Computed values

When BaMnSb2 in I4/mmm (at 2 GPa) is calculated with PET-OMat-S (machine-learned potential), the volume is 28.8 Å³ per atom. Measurements on BaMnSb2 (I4/mmm) at ambient pressure find a volume of 31.22 Å³/atom (diffraction).
When EuAl2Sb4 in Pnma is calculated with PBE+U, the volume is 30.4 Å³ per atom.
We ran DFT (PBE) on MgCdF4 in Cmmm (+0.5% biaxial strain in the (001) plane) and found that its ΔE vs. the undeformed cell is 0.315 meV per atom and its direction-averaged in-plane stress σip (positive for tension) is 0.745 GPa.
When TaSi in P63/mmc (at 4.5 GPa) is calculated with DFT (PBE) (remark: doubtful), the average Fermi velocity is 3.885 10⁵ m/s.
We ran EAM (force field) on W3Mo2 in Fmmm (-1% biaxial strain in the (001) plane) and found that its volume is 15.6 Å³ per atom.
We ran PET-OMat-S (machine-learned potential) on TaSiC2 in P3m1 (P3m1 order with 38% unlike pairs) and found that its polycrystalline shear modulus in the Voigt-Reuss-Hill approximation is 82.79 GPa, its Hill-averaged Young's modulus is 217.0 GPa, its largest normal-mode wavenumber at the simulation cell's Brillouin-zone center is 777.2 1/cm, its energy per atom referenced to the P63mc atomic arrangement is -40.23 meV per atom, its Hill-averaged Poisson ratio is 0.311 and its polycrystalline longitudinal sound velocity is 6.211 km s⁻¹.
We ran DFT (PBE) on Cd2STe in P3m1 and found that its volume is 31.0 Å³ per atom.
We ran MACE-MPA-0 (machine-learned potential) on YIn2GaO6 in P-6m2 (remark: without LO-TO splitting) and found that its highest optical phonon frequency at Γ is 647 1/cm.
When Y3Sc3FeSb2 in Amm2 (+1% uniaxial strain along [010]) is calculated with DFT (r2SCAN), the longest Fe–neighbour distance in the first coordination sphere is 2.899 Å and the ⟨ε⊥⟩ is -0.259 %.
We ran DFT (PBEsol) on cobalt monoaluminide in R-3m (spins ferromagnetic) and found that its unit cell dimension a is 2.682 Å, its unit-cell edge length c is 11.51 Å, its density ρ is 5.970 g/cm³ and its mean nearest-neighbor separation is 2.465 Å. In the lab, CoAl (Pm-3m) shows a density of 6.04 g/cm³.
When CsCl-type PdLi in Pm-3m (+1% biaxial strain in the (001) plane) is calculated with DFT (r2SCAN), the calculated energy gap is 0.00 eV.
We ran DFT (PBEsol) on RuNiAl2 in P4/mmm (+2% biaxial strain in the (110) plane, other dimensions held) and found that its density of states N(E) averaged over approximately EF ± 0.2 eV is 0.360 states/eV per atom, its average Fermi velocity is 5.191 10⁵ m/s, its ΔE vs. the undeformed cell is 13.37 meV per atom and its direction-averaged in-plane stress σip (positive for tension) is 8.409 GPa.
When zirconium orthogermanate in I41/a (+1.2% biaxial strain in the (110) plane) is calculated with PET-MAD-S 1.6 (machine-learned potential), the ΔE vs. the undeformed cell is 3.391 meV per atom and the direction-averaged in-plane stress σip (positive for tension) is 4.256 GPa.
We ran revPBE on molybdenum and found that its density of states N(E) averaged over approximately EF ± 0.2 eV is 0.632 states/eV per atom, its average Fermi velocity is 7.805 10⁵ m/s, its direction-averaged Drude plasma frequency is 8.503 eV and its directionally averaged resistivity–mean free path product is 6.136 10⁻¹⁶ Ω m². When it is measured, the plasma energy is 5.78 eV (from infrared Drude fit, optical). When Mo (Im-3m) is measured, the product of resistivity and mean free path is 6.2 10⁻¹⁶ Ω m² (film, 295 K, by Fuchs' model, Fuchs-Sondheimer fit of resistivity against thickness).
When CaZnO2 in P3m1 (-3% biaxial strain in the (11-20) plane) is calculated with DFT (LDA), the frequency of the lowest Γ-point optical mode (negative values denote imaginary frequencies) is 105.2 1/cm, the average electronic part of the relative permittivity is 4.234 and the long-wavelength index of refraction (isotropic average) is 2.058.
When lutetium orthoaluminate in R3c is calculated with DFT (PBEsol), the static dielectric constant κ is 19.2. Experiment gives LuAlO3 (orthorhombic, Pnma) a static permittivity of 12 (film, accumulation capacitance).
We ran DFT (PBE) on scandium monoselenide in Fm-3m (on the lattice of YSe) and found that its density of states N(E) averaged over approximately EF ± 0.2 eV is 0.838 states/eV per atom, its average Fermi velocity is 5.069 10⁵ m/s, its polycrystalline shear modulus in the Voigt-Reuss-Hill approximation is 23.67 GPa, its Hill-averaged Young's modulus is 59.00 GPa, its elastic stiffness coefficient c11 is 86.83 GPa and its elastic stiffness coefficient c12 is 14.72 GPa.
We ran SCAN on Ba2BiTaO6 in Amm2 (started as Amm2) (remark: doubtful: it includes the strain energy of another functional's geometry) and found that its heat of formation is -2.66 eV atom⁻¹.
When wurtzite SiGe (-1% uniaxial strain along [1-100]) is calculated with GFN1-xTB (tight binding), the calculated energy gap is 0.34 eV. Measurements on Si0.5Ge0.5 (alloy, amorphous) find an optical gap of 1.43 eV (film, hydrogenated a-Si,Ge:H, about 50 at.% Ge, magnetron sputtered, Tauc plot).
When FeCoNi2 in Pmm2 is calculated with MACE-MPA-0 (machine-learned potential), the polycrystalline shear modulus in the Voigt-Reuss-Hill approximation is 92.92 GPa, the Hill-averaged Young's modulus is 239.9 GPa, the Hill-averaged Poisson ratio is 0.291, the polycrystalline longitudinal sound velocity is 6.058 km s⁻¹, the transverse acoustic velocity vT in polycrystalline form is 3.289 km s⁻¹ and the Debye temperature derived from elastic moduli is 488.0 K.
When BeCu3O4 in P3m1 is calculated with SevenNet-l3i5 (machine-learned potential), the elastic stiffness coefficient c44 is 12.76 GPa.
We ran DFT (PBEsol) on caesium lithium molybdate in F-43m (remark: without LO-TO splitting) and found that its highest optical phonon frequency at Γ is 943 1/cm. In the lab, CsLiMoO4 (F-43m) shows a highest zone-centre phonon of 925 cm⁻¹ (single crystal, stimulated Raman scattering).
We ran r2SCAN+D3(BJ) on copper diiodide in P42/nmc and found that its volume is 32.0 Å³ per atom.
When ZrTaSiGe in Pmm2 (at 16 GPa) is calculated with AM05, the density of states N(E) averaged over approximately EF ± 0.2 eV is 0.424 states/eV per atom.
We ran DFT (LDA) on Pb3ZrTi2O9 in Cmmm and found that its volume is 12.6 Å³ per atom.
We ran DFT (r2SCAN) on CdSnO3 in R32 and found that its volume is 13.0 Å³ per atom.
When Pt in Fm-3m is calculated with DFT (PBE) (remark: doubtful), the elastic stiffness coefficient c11 is 312.9 GPa. In the lab, Pt (Fm-3m) shows a C11 of 346.7 GPa (single crystal, 300 K).
We ran r2SCAN+rVV10 on PdN6H12O4 in C2/m (+1.2% biaxial strain in the (001) plane) and found that its longest H–neighbour distance in the first coordination sphere is 1.018 Å and its strain perpendicular to the (001) plane is -1.327 %.
When Pb2CGe in Cm is calculated with DFT (PBE), the heat of formation is 0.94 eV atom⁻¹.
We ran Stillinger-Weber (force field) on CdHgS2 in R3m (-2.4% biaxial strain in the (0001) plane) and found that its volume is 24.2 Å³ per atom.
We ran PBE+D3(BJ) on WSTe in P63mc (P3m1 order with 40% unlike pairs) and found that its energy relative to the P-3m1 ordering with 10% unlike pairs is -19.79 meV per atom.
We ran DFT (PBE) on YInN2 in P4/nmm (remark: doubtful) and found that its average electronic part of the relative permittivity is 10.01 and its long-wavelength index of refraction (isotropic average) is 3.164.